Calculated properties

CsKP2O4 [C2]; r²SCANh; calculated E_gap: 3.89 eV
yttrium hafnium nitride YHf₂N₃ [P3̄m1]; DFT (PBEsol); density of electronic states g(E) within roughly 0.2 eV on either side of the Fermi level: 0.245 states/eV per atom
Al₂GaBN₄ [I4̄2m], -3% (001) biaxial strain; r²SCANh; calculated E_gap: 4.58 eV
N2S3O2 [C2/c]; r²SCAN+D3(BJ); cell length a: 16.38 angstrom; cell length b: 4.523 angstrom; c-axis lattice parameter: 6.433 angstrom; density: 2.193 g/cm3; avg. NN distance rNN: 1.514 angstrom; lattice angle β of the conventional cell: 97.13 ° [observed: a = 16.329, b = 4.518 Å (X-ray structure determination, on the paper's own axes)]
sodium tin gallium fluoride NaSnGaF₆ [P312]; PET-MAD-S 1.6 (machine-learned potential); formation enthalpy: -2.76 eV per atom
calcium cadmium zinc sulfide CaCdZn₂S₄ [Amm2], uniaxial strain ∥ [100]: +1.5%, transverse dimensions constant; DFT (r2SCAN); avg. NN distance rNN: 2.426 angstrom; shortest Zn–neighbor distance in the first coordination shell: 2.337 angstrom; first-shell Zn bond distance (max.): 2.415 angstrom
V4LiCuC2 [P-6m2]; PET-MAD-S 1.6 (machine-learned potential); single-crystal elastic constant C44: 21.24 GPa; Voigt-Reuss-Hill Poisson ratio ν_VRH: 0.311
SnGeSe₄ [C2], [100] axis strained uniaxially by -3%; DFT (r2SCAN); strain energy per atom: 1.134 meV per atom; applied uniaxial stress (σ > 0 for tension): -0.410 GPa
BaLaCu4 [P6/mmm]; AM05; lowest optical phonon frequency at Γ (imaginary shown as negative): 64.94 cm⁻¹
YAgSSe [Cmm2]; r²SCAN+D3(BJ)-ATM (remark: without LO-TO splitting); ω_max(Γ): 302 cm⁻¹
HfNb2Mo [P4/mmm], +4.5% shear strain between [001] and [100]; hybrid DFT (HSE06); lowest optical phonon frequency at Γ (imaginary shown as negative): 105.2 cm⁻¹
Sr2SiO4 [I4/mmm]; DFT (PBEsol); direction-averaged hole mass mh (harmonic mean): 1.143 mₑ; modulus of rigidity (Hill average): 84.47 GPa; Hill-averaged Young's modulus: 210.7 GPa; single-crystal elastic constant C11: 229.9 GPa; single-crystal elastic constant C12: 93.53 GPa
sodium copper silver chloride Na₂CuAg₃Cl₆ [C2], -3.6% (100) biaxial strain; DFT (PBEsol) (remark: doubtful); average ε∞: 3.601; orientationally averaged refractive index in the long-wavelength limit: 1.898
Ba2Sb2Se5 [P21/c]; DFT (r2SCAN) (remark: without LO-TO splitting); ω_max(Γ): 235 cm⁻¹
CdZnSeTe [Cc]; Stillinger-Weber (force field); volume: 28.0 A^3/atom
CoAgSn₄ intermetallic [P4/mmm]; DFT (r2SCAN); volume: 22.4 A^3/atom
RuWCN [I41md]; DFT (PBEsol); formation enthalpy: 0.29 eV per atom
ThO2 [Fm-3m], -2.25% uniaxial strain along [111], other dimensions held; PET-MAD-S 1.6+D3(BJ) (machine-learned potential); strain energy per atom: 5.835 meV per atom; applied uniaxial stress (σ > 0 for tension): -5.683 GPa
vanadium bismuth oxide VBiO₅ [C2/c], +1.5% (001) biaxial strain; DFT (PBEsol); volume: 16.2 A^3/atom
RuAl₂ intermetallic [I4/mmm], uniaxial strain ∥ [001]: +2.25%, transverse dimensions constant; N12 (remark: without LO-TO splitting); ω_max(Γ): 429 cm⁻¹
manganese aluminum hydride MnAlH₆ [R3̄]; DFT (r2SCAN) (remark: doubtful: it relaxed to a cell whose proportions differ from the given one's by over 8%); single-crystal elastic constant C13: 16.41 GPa; single-crystal elastic constant C33: 77.09 GPa; single-crystal elastic constant C44: 36.57 GPa; maximum local spin moment: 3.296 μB; Voigt-Reuss-Hill Poisson ratio ν_VRH: 0.035; polycrystalline P-wave velocity: 5.499 km/s
BiSbTe₅ [Cm], [010] axis strained uniaxially by -3%; HSE06+D3(BJ); calculated smallest direct gap: 1.067 eV
indium aluminum phosphide In₃Al₂P₅ [Imm2]; DFT (PBEsol); direction-averaged hole mass mh (harmonic mean): 0.241 mₑ; modulus of rigidity (Hill average): 37.05 GPa; Hill-averaged Young's modulus: 95.36 GPa; Voigt-Reuss-Hill Poisson ratio ν_VRH: 0.287; empirically estimated Vickers hardness: 5.595 GPa
Ca₃SrN₄H₂ [P1]; DFT (PBEsol); bulk modulus: 51 GPa